Calculated properties

Crystal, Symmetry, System, Functional, Remark, Result, expt.
Hf3C2O, C2/m, -, r2SCAN, -, formation enthalpy -1.67 eV/atom, -
HfGeO4, I41/a, -, r2SCAN, -, volume per atom 10.3 Å³ per atom, volume = 10.34 Å³/atom (diffraction)
LuMg2Cr3S8, R-3m, (21-31) surface, r2SCAN, -, γ_surf 0.91 J/m², -
Er2Re3Co, P63/mmc, -, r2SCAN, -, K_0 184 GPa, -
Bi5Ir2O12, C2/m, -, r2SCAN, -, calculated density 9.79 g/cm3; decomposition energy (negative if stable) 47 meV per atom; cohesive energy 4.27 eV/atom; total density of states (TDOS) at E_F 0.24 per eV per atom, -
SrAu3Ge, P4/nmm, (101) surface plane, r2SCAN, -, γ_surf 0.74 J/m², -
SrCaAl4O8, Imm2, -, r2SCAN, -, calculated density 3.40 g/cm3; decomposition energy (negative if stable) 7 meV per atom; cohesive energy 6.24 eV/atom, -
RuPSe, P21/c, -, r2SCAN, -, volume per atom 16.4 Å³ per atom, -
Li4B2O5, C2/c, -, r2SCAN+rVV10, -, calculated density 2.25 g/cm3; decomposition energy (negative if stable) 46 meV per atom; cohesive energy 5.49 eV/atom, -
ZnFeRhO4, Imma, (001) surface, r2SCAN+U, -, γ_surf 1.39 J/m², -
3C-SiC, F-43m, -, r2SCAN, -, G-modulus 203 GPa; Young's modulus (Y) 470 GPa, "shear modulus = 192 GPa (zinc blende (3C, beta), quoted earlier experiment), Young's modulus = 440 GPa (polycrystal, CVD, over 99.99% dense)"
Ca4Bi2O, I4/mmm, (001) surface, r2SCAN, -, γ_surf 0.42 J/m², -
bismuthinite (Bi2S3), Pnma, -, rev-vdW-DF2, -, magnetic moment 0.00 μB per atom, -
Ca(OH)2-II, -, -, r2SCAN+rVV10, -, volume per atom 9.3 Å³ per atom, "Ca(OH)2 (P-3m1): volume = 10.97 Å³/atom (298 K, diffraction)"
LiZnP, F-43m, -, r2SCAN, -, volume per atom 15.2 Å³ per atom, volume = 16.08 Å³/atom (diffraction)
double perovskite NiMnIn2O6, -, -, r2SCAN+U, -, maximum atomic magnetic moment μ_max 2.74 Bohr magnetons; magnetization 0.56 T; min(E_non-FM) − E_FM 9 meV per magnetic atom, "ordered moment = 3 μB (for Mn, 1.5 K, neutron powder diffraction)"
Hf4TiN4, I4/m, -, r2SCAN, -, calculated density 12.13 g/cm3; decomposition energy (negative if stable) 53 meV per atom; cohesive energy 7.19 eV/atom; total density of states (TDOS) at E_F 0.40 per eV per atom, -
CaV5O7, Cmcm, -, HSE06, -, magnetic moment 0.08 μB per atom, -
argutite (GeO2), -, spin-restricted, r2SCAN, -, volume per atom 9.4 Å³ per atom, GeO2 (P42/mnm): volume = 9.26 Å³/atom (diffraction)
ZrAs2, Pnma, -, r2SCAN+rVV10, -, calculated energy band gap 0.00 eV, -
Ca2NdNbO6, Pc, -, r2SCAN, 4f moments left out, magnetic moment 0.00 μB per atom, -
cubic CsClO4, F-43m, -, r2SCAN, -, K_0 14 GPa, CsClO4 (Pnma): bulk modulus = 15 GPa
BaCoSiO4, P63, -, HSE06+D3, -, maximum atomic magnetic moment μ_max 2.50 Bohr magnetons; magnetization 0.00 T; min(E_non-FM) − E_FM -2 meV per magnetic atom, -
shandite-type Ni3Sn2S2, -, -, r2SCAN, -, formation enthalpy -0.39 eV/atom, -
Cr2IrAl2B2, Cmmm, -, the RPA on formation and cohesion (on r2SCAN's orbitals), -, atomisation energy per atom within the random phase approximation (RPA) 5.21 eV/atom; compound formation energy from RPA total energies -0.62 eV/atom, -
Ca4Fe9O17, C2, -, r2SCAN, -, calculated density 4.45 g/cm3; decomposition energy (negative if stable) 15 meV per atom; cohesive energy 5.39 eV/atom; total density of states (TDOS) at E_F 0.18 per eV per atom, -
cubic Ti2C, -, -, r2SCAN, -, calculated density 4.47 g/cm3; decomposition energy (negative if stable) 5 meV per atom; cohesive energy 6.41 eV/atom; total density of states (TDOS) at E_F 0.38 per eV per atom, -
KSr4(BO3)3, Ama2, -, "diffusion Monte Carlo on cohesion (with LDA's fixed nodes, against r2SCAN)", -, cohesive energy correction ΔE_coh from diffusion quantum Monte Carlo -0.08 eV/atom, -
B1 AgF, -, -, HSE06, -, calculated direct band gap 3.07 eV; calculated density 6.74 g/cm3; decomposition energy (negative if stable) -49 meV per atom, "smallest direct gap = 4.63 eV (single crystal, direct transition at zone centre), density = 7.076 g/cm³ (rock salt (B1))"
LiGaSi, F-43m, -, r2SCAN, -, K_0 66 GPa, -
In3Sn, C2/m, -, the RPA on the bulk modulus (on r2SCAN's orbitals), -, B_RPA 45.3 GPa, -
Ag2SnTeS2, Cmc21, -, r2SCAN+rVV10, -, K_0 51 GPa, -